Simulation summary

Calculations on Sr4AsBiO (space group I4mm) with DFT (PBEsol) (remark: without LO-TO splitting) yield a highest optical phonon frequency at Γ of 305 cm^-1.
Calculations on ordered Sr0.5Ca0.5Rh2Sn2 (space group Cmmm) (uniaxial [001] strain of +1.5%) with PBEsol+DMFT yield a largest long-lived d-shell local moment in the paramagnetic state of 0.037 μB, a maximum short-time (τ = 0) d-shell moment of 1.136 μB and a mass enhancement m*/m of 1.075.
Calculations on V4N2AsSb (space group P-6m2) (lattice parameters set to Ti4N2AsSb values) with HSE03 yield a mean density of states in a window of roughly ±0.2 eV centred on E_F of 0.795 states/eV per atom.
With DFT (PBEsol), we obtain for La4Se3SCl4 (space group Pm) (+1.2% biaxial strain in the (001) plane) (remark: doubtful) an average high-frequency dielectric constant of 7.050 and an orientationally averaged refractive index in the long-wavelength limit of 2.655.
With SOGGA, we obtain for Al3GaS4Te2 (space group Cm) (remark: doubtful: the gap is so narrow that the bands may be crossed or inverted) a theoretical electronic band gap of 0.0 eV.
Calculations on Dy4Pt4BiSb3 (space group P-43m) with PET-OMat-S (machine-learned potential) yield a cell volume per atom of 24 Å3/atom.
Calculations on B3GaN4 (space group P3m1) with HISS yield a theoretical electronic band gap of 5.2 eV.
With DFT (PBEsol), we obtain for V4AuSiC2 (space group P-6m2) (remark: without LO-TO splitting) a highest optical phonon frequency at Γ of 721 cm^-1.
Calculations on TaW3Mo4 (space group Pmmm) (+1.5% equibiaxial strain in (100), other strain components zero) with AM05 yield a mean density of states in a window of roughly ±0.2 eV centred on E_F of 0.542 states/eV per atom.
Calculations on Rb2InGaS4 (space group P2/m) with DFT (PBEsol) yield an average electron effective mass of 0.25 m_e.
Calculations on Al3SbS4Se2 (space group Cm) with SevenNet-0 (machine-learned potential) yield a cell volume per atom of 27 Å3/atom.
With r²SCAN+D3(BJ), we obtain for Sb2Se2Te (space group R-3m) (-2% uniaxial strain along [0001]) an energy relative to the unstrained structure of 1.197 meV/atom and a uniaxial stress (+ tensile, − compressive) of -0.646 GPa.
Calculations on BaTa2O6 (space group P4/mmm) with DD-RSH-CAM yield a theoretical electronic band gap of 4.4 eV. Measurements on BaTa2O6 (orthorhombic) find a band gap of 4.1 eV.
With DFT (PBEsol), we obtain for K2NiF4-type Ba2ZrO4 (ε_biax = -1.5% in the (001) plane) a cell volume per atom of 16 Å3/atom. When unstrained Ba2ZrO4 (I4/mmm) is measured, the volume is 17.16 Å³/atom (diffraction).
With HSE06 hybrid DFT, we obtain for CaLiScIn (space group F-43m) a mean density of states in a window of roughly ±0.2 eV centred on E_F of 0.537 states/eV per atom and a mean magnitude of the group velocity on the Fermi surface of 4.130 10⁵ m/s.
With DFT (PBEsol), we obtain for CsHO (space group Cmc21) a theoretical lowest direct bandgap of 3.926 eV.
With DFT (PBEsol), we obtain for Pd4CuIn (space group P3m1) a bulk elastic modulus of 158 GPa.
With r2SCAN meta-GGA, we obtain for CaPtSi2 (space group P63/mmc) a theoretical density of 6.483 g/cc, a mean nearest-neighbor separation of 2.599 Å, a unit-cell parameter a of 4.072 Å, a unit-cell parameter c of 10.39 Å and an average of the 6 shortest interatomic distances from the Pt site of 2.468 Å.
Calculations on Fr2CaH4 (space group I4/mmm) with SOGGA (remark: without LO-TO splitting) yield a highest optical phonon frequency at Γ of 1053 cm^-1.
With AM05, we obtain for ordered Sn0.875Si0.125 (space group R3m) (remark: doubtful: it includes the strain energy of another functional's geometry) an E_f of 0.1 eV/atom.
With DFT (PBEsol), we obtain for CaZn4O5 (space group C2/m) an E_f of -1.7 eV/atom.
With DFT (PBEsol), we obtain for W2VSi2Ge (space group Cmmm) an E_f of 0.1 eV/atom.
Calculations on GaAl2BP4 (space group R3m) (ε_biax = +1.2% in the (0001) plane) with PET-OMat-S (machine-learned potential) yield a cell volume per atom of 19 Å3/atom.
With HSE06 hybrid DFT, we obtain for ordered Mg0.5Cd0.25Zn0.25O (space group R-3m) (uniaxial [0001] strain of +3%, laterally clamped) a theoretical lowest direct bandgap of 3.155 eV.
Calculations on Sr2ZrMnO6 (space group Fm-3m) with r2SCAN meta-GGA (remark: not the ground state) yield an E_f of -3.1 eV/atom.
With PET-OMAD-S (machine-learned potential), we obtain for CaAuAs (space group P63mc) (on the lattice of CaAuSb) a wavenumber of the lowest-lying optical phonon at the Brillouin zone centre (negative if imaginary) of 36.33 cm^-1.
Calculations on Ir4Ni (space group R-3m) (ε_biax = -1% in the (0001) plane) with r2SCAN meta-GGA (remark: without LO-TO splitting) yield a highest optical phonon frequency at Γ of 262 cm^-1.
With RS-DDH, we obtain for ordered Ge0.5Si0.5C (space group P-4m2) (ε_biax = +1% in the (001) plane) a theoretical lowest direct bandgap of 2.624 eV.
Calculations on CaReBr5Cl (space group P1) (lattice parameters set to CaMnBr5Cl values) with r²SCAN+rVV10 (remark: without LO-TO splitting) yield a highest optical phonon frequency at Γ of 295 cm^-1.
With HSE06 hybrid DFT, we obtain for MnPtAg (space group I4mm) a mean density of states in a window of roughly ±0.2 eV centred on E_F of 0.294 states/eV per atom, a spin polarization near E_F of -7.32 % and a max. atomic spin moment m_s of 4.380 μB.
Calculations on Re2MoS5Te (space group P3m1) with HSE06+D3(BJ) (remark: doubtful: it includes the strain energy of another functional's geometry) yield an E_f of -0.5 eV/atom.
Calculations on GaInPSb (space group I212121) with DFT-LDA yield a cell volume per atom of 26 Å3/atom.